Computed values

tetragonal ordered Hg₀.₅Zn₀.₅Te in #115, (001)-plane biaxial strain: +3%, cell clamped out of plane; SOGGA11-X; calculated smallest direct gap: 2.237 eV
orthorhombic ordered In₀.₈Al₀.₂Sb₀.₈As₀.₂ in #44; r²SCANh; calculated smallest direct gap: 0.665 eV
BeMg3Te4 in Cm, -0.5% uniaxial strain along [010]; DFT (LDA); calculated smallest direct gap: 2.127 eV
MgZrIrTl in F-43m; DD-RSH-CAM; calculated smallest direct gap: 1.366 eV
Sr3Ti2SnO9 in P-3m1; DFT-PBEsol; calculated smallest direct gap: 2.658 eV
tetragonal AlHg₂LiSe₄ in #82, biaxial ε∥ = +2%, (110) plane; LC-ωPBE+SOC; calculated smallest direct gap: 5.989 eV
orthorhombic AsIn₅NP₃ in #44, -2% uniaxial deformation along [100]; HISS+SOC; calculated smallest direct gap: 0.761 eV; energy relative to the unstrained cell: 3.279 meV/atom; uniaxial stress, positive in tension: -2.287 GPa
MgZn3O4 in P-43m, -4.5% uniaxial strain along [001], other dimensions held; MN15; calculated smallest direct gap: 4.898 eV; vs experiment: MgZn3O4 (alloy, P63mc): band gap 3.83 eV (film, optical absorption)
rhombohedral CaSe₂Zn in #166; DFT (LDA); calculated smallest direct gap: 1.748 eV
InAl3Sb2As2 in Cm; DFT (r2SCAN); calculated smallest direct gap: 0.399 eV
orthorhombic MgSiN2 in Pna21, -2.4% uniaxial strain along [100]; M05; calculated smallest direct gap: 7.387 eV; vs experiment: MgSiN2 (Pna21): smallest direct gap 6.35 eV (film, optical transmittance)
tetragonal Cd₅OTe₄ in #119; DFT-PBEsol; calculated smallest direct gap: 0.421 eV
AlVO4 in Fd-3m; DFT-PBEsol; calculated smallest direct gap: 3.040 eV
HgYOSe in C2, on the lattice of HgBiOSe; hybrid DFT (HSE06); calculated smallest direct gap: 2.492 eV
rhombohedral ordered Cd₀.₂Zn₀.₈S₀.₆Te₀.₄ in #160, P = 2 GPa; hybrid DFT (HSE06); calculated smallest direct gap: 1.326 eV
Li3P in Pm-3n; sX-LDA; calculated smallest direct gap: 1.317 eV
rhombohedral LaO₃Sc in #161, using the YScO₃ cell parameters; hybrid DFT (HSE06); calculated smallest direct gap: 6.133 eV; vs experiment: unstrained LaO3Sc (Pnma): band gap 6.0 eV (onset of optical conductivity)
cubic C₆N₆Na₂RuZn in #225; DFT (r2SCAN); calculated smallest direct gap: 3.650 eV
tetragonal AgF₄La in #123; DFT (LDA); calculated smallest direct gap: 2.446 eV
3R-WS2 in R3m, +4.5% shear strain between [11-20] and [0001]; DFT-PBEsol; calculated smallest direct gap: 1.909 eV; vs experiment: unstrained WS2 (3R, R3m): smallest direct gap 2.06 eV (77 K, A exciton transition energy, exciton binding not added)
hexagonal RbSe₄TlY₂ in #187; DD-r²SCANH; calculated smallest direct gap: 3.836 eV
monoclinic ordered Si₀.₅Ge₀.₅O₂ in #9, biaxial ε∥ = +0.8%, (001) plane; r²SCAN0; calculated smallest direct gap: 7.822 eV
tetragonal Cu₂LuO₂S₂Sc in #99; DFT-PBEsol; calculated smallest direct gap: 1.432 eV
Mg2SSe in I-42d, -3% biaxial strain in the (001) plane, other dimensions held; hybrid DFT (HSE06); calculated smallest direct gap: 4.338 eV
half-Heusler LiCdP in F-43m; QSGW; calculated smallest direct gap: 1.636 eV; vs experiment: band gap 1.3 eV (half-Heusler)
ZrSn2C3 in Imm2; evGW@r²SCAN; calculated smallest direct gap: 1.693 eV
monoclinic BiKO₂ in #15; mTASK; calculated smallest direct gap: 3.110 eV
rhombohedral AgBiO₂ in #166; hybrid DFT (HSE06); calculated smallest direct gap: 3.075 eV
monoclinic ordered SnS₀.₅Se₀.₅Te in #5; hybrid DFT (HSE06); calculated smallest direct gap: 1.147 eV
tetragonal BaCu₂Se₂ in #139; MVS; calculated smallest direct gap: 0.886 eV; vs experiment: BaCu2Se2 (Pnma): band gap 1.8 eV (powder, 295 K, diffuse reflectance)
tetragonal BiCuOSe in #129; r²SCAN0; calculated smallest direct gap: 2.315 eV
BaMgO2 in P4/nmm, at 16 GPa; hybrid DFT (HSE06); calculated smallest direct gap: 4.487 eV